compound	space group	case	method	calculated electronic band gap [eV]	lab value
As2Cu3I2Ta	Cmm2	-0.75% biaxial strain in the (010) plane	DFT-HSE06	1.09	-
C49 TiSi2	Cmcm	+0.5% biaxial strain in the (010) plane	DFT-PBE	0.00	unstrained TiSi2 (C49, Cmcm): band gap 0 eV (metallic, no gap)
Ga3AlP4	P3m1	+1% uniaxial strain along [0001]	GW (G0W0@PBEsol)	2.03	-
MoRu4	P-6m2	-1% biaxial strain in the (0001) plane	WC	0.00	-
Co2RuO4	Imma	+2% uniaxial strain along [010]	HSEsol	0.00	-
infinite-layer CaCuO2	-	+3.6% biaxial strain in the (001) plane	DFT-r2SCAN	0.00	unstrained CaCuO2 (P4/mmm): band gap 1.5 eV
ordered In0.25Ga0.75Sb	R3m	at 4 GPa	DFT-HSE06	0.58	In0.25Ga0.75Sb (alloy, F-43m) at ambient pressure: band gap 0.5 eV (polycrystal, 300 K, electrical and optical)
C2HfTa	R-3m	on the lattice of TaNbC2	DFT-PBE	0.00	-
CaF2-type AuIn2	-	-	DFT-r2SCAN	0.00	band gap 0 eV (a metal, no gap)
silica (SiO2)	Fddd	-	HSE06@PBE	7.53	SiO2 (quartz, P3121): band gap 9.0 eV (approximate)
wurtzite CdTe	P63mc	-1% biaxial strain in the (0001) plane	HSE06@PBE	1.29	CdTe (P63mc): band gap 1.47 eV (film, UV-Vis absorption)
AsClLi6O5	F-43m	+0.75% biaxial strain in the (001) plane	HSE06@PBE	5.62	-
titanium orthosilicate (TiSiO4)	Cmmm	-2.25% biaxial strain in the (010) plane	HSE03	2.40	-
Al2InSb3	P3m1	-	DFT-PBE	0.68	-
SSeSn	-	2D sheet	HSEsol	1.63	-
CNTiV	P4/mmm	-	WC	0.00	-